CaFe₂S₄ in I4/m / DFT (PBEsol) / energy of formation: -0.8 eV per atom
K₂MnCl₄Br₂ in I4/mmm, +1.2% (001) biaxial strain / EV93 / largest spin moment on one atom: 3.021 μB
orthorhombic LaTaO₄, -3% (100) biaxial strain / DD-RSH-CAM / calculated smallest direct gap: 5.922 eV
HfTiSi in P4/nmm, +0.8% uniaxial deformation along [110] / DFT (PBEsol) / density of states within about 0.2 eV of the Fermi level: 0.819 states/eV per atom / energy relative to the unstrained cell: 0.723 meV/atom / uniaxial stress, positive in tension: 1.759 GPa
Heusler HfNi2Al in Fm-3m / vdW-DF3-opt1 / density of states within about 0.2 eV of the Fermi level: 0.704 states/eV per atom / mean Fermi velocity: 3.909 10⁵ m/s
Si₂S₃O in C2 / DFT (PBEsol) / transverse speed of sound in a polycrystal: 3.203 km/s / elastic Debye temperature: 386.1 K
Ta₂CoIr₃ in R3̄m / AM05 / volume: 15 Å³ per atom
Ga₂BiAsO₈ in Cmmm / DFT (PBEsol) (remark: doubtful: two programs disagree under PBEsol; without LO-TO splitting) / top optical phonon: 744 cm⁻¹
VW₃CN₃ in Amm2 / r2SCAN meta-GGA / volume: 10 Å³ per atom
Mg₂Y₂AgAu₃ in I4mm / r2SCAN meta-GGA (remark: without LO-TO splitting) / top optical phonon: 228 cm⁻¹
PdAuZn in Cm, -0.75% (001) biaxial strain / DFT (PBEsol) / density of states within about 0.2 eV of the Fermi level: 0.220 states/eV per atom / energy relative to the unstrained cell: 1.150 meV/atom / mean in-plane stress, positive in tension: -1.696 GPa
WMoSi₂C₄ in P3m1 / SevenNet-0 (machine-learned potential) / lowest optical phonon at the zone centre (negative if imaginary): 37.11 cm⁻¹
IO₂F in Cc, under biaxial strain of +3% in the (010) plane, other dimensions fixed / GW (G0W0@r2SCAN) / calculated band gap: 4.1 eV
Hf₃ScTi₄P₄ in I4mm / MACE-MPA-0 (machine-learned potential) / bulk modulus: 164 GPa
MgSn₅ in P6̄2m / PET-OMat-S (machine-learned potential) / energy of formation: 0.0 eV per atom
CdO in Fm3̄m, -1.6% (001) biaxial strain / TM / density of states within about 0.2 eV of the Fermi level: 0.151 states/eV per atom / mean Fermi velocity: 2.255 10⁵ m/s / energy relative to the unstrained cell: 5.763 meV/atom / mean in-plane stress, positive in tension: -4.396 GPa
Ac4N2O3 in C2/m / DFT (PBEsol) / calculated band gap: 1.4 eV
Cs4Br3I in Cmmm / GAM / mean electronic relative permittivity: 2.620 / long-wavelength refractive index (mean over directions): 1.619
BaHfP2O8 in C2/m / r2SCAN meta-GGA / shortest distance from P to its first shell of neighbours: 1.510 Å / longest distance from P to its first shell of neighbours: 1.552 Å
Ni₆Zn₂N in Fm3̄m / DFT (PBEsol) (remark: without LO-TO splitting) / top optical phonon: 636 cm⁻¹
SnSi₅ in I4̄m2, under uniaxial strain of +3.6% in the [110] direction, other dimensions fixed / DFT (PBEsol) (remark: doubtful: the gap is so narrow that the bands may be crossed or inverted) / calculated smallest direct gap: 0.091 eV
Ba₂Mg₃In in R3̄m / SevenNet-0 (machine-learned potential) (remark: without LO-TO splitting) / top optical phonon: 153 cm⁻¹
HgGa₂Se₂ in R3̄m / DFT (PBEsol) (remark: doubtful: it relaxed to a cell whose proportions differ from the given one's by over 8%) / mean electron mass: 0.11 electron masses
Te₂P₂Se in R3̄m / PBEsol+D3 / calculated band gap: 0.3 eV
WIn₂BiO₈ in Cmmm / r2SCAN meta-GGA / density: 7.990 g/cm³ / mean distance to the nearest neighbour: 2.010 Å / lattice constant a: 6.786 Å / lattice constant b: 6.958 Å / lattice constant c: 6.606 Å / mean distance from the Bi site to its 6 nearest neighbours: 2.229 Å
K₃BP₂ in C2/c / r2SCAN+D3(BJ)-ATM / static permittivity: 8
TaPt in Pmma, +1% uniaxial strain along [001] / MACE-MPA-0 (machine-learned potential) / energy relative to the unstrained cell: 1.532 meV/atom / uniaxial stress, positive in tension: 2.961 GPa
CaZnSbH in R3̄m / DFT-LDA (remark: doubtful: it includes the strain energy of another functional's geometry) / energy of formation: -0.6 eV per atom
kesterite Ag₂ZnSnTe₄ / SevenNet-l3i5 (machine-learned potential) (remark: without LO-TO splitting) / top optical phonon: 164 cm⁻¹
Ag2ZrTeO6 in R3 / HSE06 hybrid DFT / energy of formation: -1.4 eV per atom
RuPt₇ in Fm3̄m / PBEsol+SOC (remark: doubtful: it includes the strain energy of another functional's geometry) / energy of formation: 0.0 eV per atom
ordered Cd₀.₂Zn₀.₈Se in I4̄m2, same cell size and shape as MgZn₄Se₅ / optB88-vdW / calculated smallest direct gap: 0.973 eV [lab value: Cd0.2Zn0.8Se (alloy, zincblende, F-43m): band gap 2.37 eV (film, 300 K, spectroscopic ellipsometry)]